DFT results

When A-site-ordered spinel CuInCr4S8 is calculated with DFT (PBEsol), the highest spin moment of any atom is 2.951 Bohr magnetons. In experiments on CuInCr4S8 (F-43m), the ordered moment is 2.54 μB (A-site ordered spinel (breathing pyrochlore), for Cr, 2 K, powder neutron diffraction).
When ordered Ge0.25Si0.75C (space group P3m1) (at 5 GPa) is calculated with GFN1-xTB (tight binding), the V/N is 11.4 Å³ per atom.